Calculated properties

We ran HISS on a sheet of CaBi2S4 in R-3m (2 layers) and found that its calculated E<sub>g</sub>^dir is 2.320 eV.
When the (0 0 1) surface plane of SnGe<sub>5</sub> in P2<sub>1</sub>/m, monoclinic (10.1 Å slab, dangling bonds saturated with H) is calculated with HSE, the calculated E<sub>g</sub>^dir is 0.581 eV.
When the (11-20) surface plane of ordered Cd<sub>0.5</sub>Hg<sub>0.5</sub>Se<sub>0.5</sub>Te<sub>0.5</sub> in R3m, rhombohedral (4.5 Å thin film) is calculated with HSEsol, the calculated E<sub>g</sub>^dir is 2.199 eV.
When a 2D form of CdBr<sub>2</sub> in R-3m, rhombohedral (number of layers: 4) is calculated with HSE12s, the calculated E<sub>g</sub>^dir is 4.334 eV and the directional harmonic mean hole mass ⟨1/m<sub>h</sub>*⟩⁻¹ is 1.805 m_0.
We ran HSE06+D3(BJ) on a 2D form of GeP in R3m, rhombohedral (number of layers: 3) and found that its calculated E<sub>g</sub>^dir is 2.231 eV. Experimentally, bulk GeP (C2/m) has a band gap of 0.9 eV.
We ran rev-vdW-DF2 on the (1 1 0) surface plane of BaSiF<sub>6</sub> in Fm-3m, cubic (6.0 Å thin film) and found that its calculated E<sub>g</sub>^dir is 5.117 eV.
We ran HISS+SOC on the (0 1 0) surface plane of B<sub>3</sub>PAsSb in Cm, monoclinic (8.5 Å thin film) and found that its calculated E<sub>g</sub>^dir is 1.787 eV.
When the (0 0 1) surface plane of InAs in P4<sub>2</sub>/mnm, tetragonal (6.5 Å thin film) is calculated with HSE, the calculated E<sub>g</sub>^dir is 0.784 eV. In the lab, bulk InAs (zinc blende, F-43m) shows a band gap of 0.36 eV.
We ran HSE06+D3 on ordered Hf<sub>0.75</sub>Ti<sub>0.25</sub>SSe in Cm, monoclinic and found that its calculated E<sub>g</sub>^dir is 0.964 eV.
We ran r²SCAN on the (1 1 0) surface plane of Sn<sub>2</sub>Pb<sub>3</sub>S<sub>3</sub>Se<sub>2</sub> in I4mm, tetragonal (11.8 Å thin film) and found that its calculated E<sub>g</sub>^dir is 1.487 eV.
When the (11-20) surface plane of Pb<sub>3</sub>Mg<sub>2</sub>S<sub>4</sub>Se in R-3m, rhombohedral (6.0 Å thin film) is calculated with HSE, the calculated E<sub>g</sub>^dir is 0.776 eV.
When Cs<sub>3</sub>H<sub>2</sub>F in I4/mmm, tetragonal is calculated with HSEsol, the calculated E<sub>g</sub>^dir is 3.484 eV.
We ran HSE06+D3 on a 2D form of ordered GaTe<sub>0.25</sub>Se<sub>0.25</sub>S<sub>0.5</sub> in Pm, monoclinic (number of layers: 3) and found that its calculated E<sub>g</sub>^dir is 1.878 eV.
We ran HSE on the (1 1 0) surface plane of SnTi<sub>2</sub>Ca<sub>2</sub>O<sub>8</sub> in C2/m, monoclinic (15.8 Å thin film) and found that its calculated E<sub>g</sub>^dir is 4.691 eV.
We ran DFT-LDA on YZnPS in R-3m and found that its calculated E<sub>g</sub>^dir is 0.915 eV.
When the (11-20) surface of AlBN2 in R3m (7.1 Å film) is calculated with GW (G0W0@r2SCAN), the calculated E<sub>g</sub>^dir is 4.322 eV.
When Zn<sub>2</sub>NI in Pnma, orthorhombic is calculated with GGA-PBEsol, the calculated E<sub>g</sub>^dir is 1.896 eV.
When the (11-20) surface plane of BiCaKI<sub>6</sub> in P312, trigonal (7.9 Å thin film) is calculated with HSE, the calculated E<sub>g</sub>^dir is 3.148 eV.
When the (11-20) surface plane of GaAcF<sub>6</sub> in R-3m, rhombohedral (3.6 Å thin film) is calculated with HSE, the calculated E<sub>g</sub>^dir is 7.963 eV.
When the (0 1 0) surface plane of YbBr<sub>2</sub> in Pbca, orthorhombic (13.5 Å thin film) is calculated with HLE17 (remark: doubtful: the pseudopotential, basis or grid may have caused an error; 4f levels left out), the calculated E<sub>g</sub>^dir is 4.516 eV.
We ran GGA-PBEsol on the (11-20) surface plane of GaAgTe<sub>2</sub> in R3m, rhombohedral (8.9 Å thin film) and found that its calculated E<sub>g</sub>^dir is 0.711 eV. Experiment gives bulk GaAgTe2 (chalcopyrite, I-42d) a band gap of 1.32 eV (298 K, direct).
When the (100) surface of BaPb2F5I in P4/nmm (6.0 Å film) is calculated with HSE, the calculated E<sub>g</sub>^dir is 4.496 eV.
We ran r²SCAN on the (1 1 0) surface plane of Ba<sub>2</sub>PN<sub>3</sub> in Cmcm, orthorhombic (5.5 Å thin film) and found that its calculated E<sub>g</sub>^dir is 1.185 eV.
We ran HSE on the (1 1 0) surface plane of ordered PbSe<sub>0.75</sub>Te<sub>0.25</sub> in P4/mmm, tetragonal (6.2 Å thin film) and found that its calculated E<sub>g</sub>^dir is 1.673 eV.
When YO<sub>2</sub> in C2/m, monoclinic is calculated with r²SCAN, the calculated E<sub>g</sub>^dir is 4.606 eV.
When Pb2SeTe in I41/amd is calculated with DFT-LDA, the calculated E<sub>g</sub>^dir is 0.398 eV. As measured, PbSe0.5Te0.5 (alloy, Fm-3m) has a band gap of 0.3 eV (300 K, optical gap).
When the (100) surface of In2Al3N5 in C2 (3.6 Å film) is calculated with r²SCAN, the calculated E<sub>g</sub>^dir is 0.765 eV.
When the (0 1 0) surface plane of ordered Sc<sub>0.4</sub>In<sub>0.4</sub>Ga<sub>0.2</sub>N in Immm, orthorhombic (4.6 Å thin film) is calculated with r2SCAN+rVV10, the calculated E<sub>g</sub>^dir is 1.295 eV.
We ran r²SCAN on Ga2AlNP2 in I-4m2 and found that its calculated E<sub>g</sub>^dir is 1.050 eV.
When a 2D form of InClBr<sub>2</sub> in C2, monoclinic (number of layers: 3) is calculated with HSE06+D3, the calculated E<sub>g</sub>^dir is 4.318 eV.
We ran HSE06+D3(BJ) on a 2D form of PtNa<sub>2</sub>I<sub>6</sub> in R-3, rhombohedral (1-layer) and found that its calculated E<sub>g</sub>^dir is 2.333 eV.
We ran r2SCAN+rVV10 on CoCl3 in C2/m and found that its calculated E<sub>g</sub>^dir is 1.716 eV.